Computed values

Q: What does r2SCAN+rVV10 give for Zn3MoN4 (space group Pmn21)?
A: The atomic volume is 12.0 Å³/atom.
When it is measured, the volume is 12.33 Å³/atom (295 K, diffraction).

Task: estimate the SevenNet-0 (machine-learned potential) result for Sn2AsSe (space group #166).
Answer: atomic volume 25.8 Å³/atom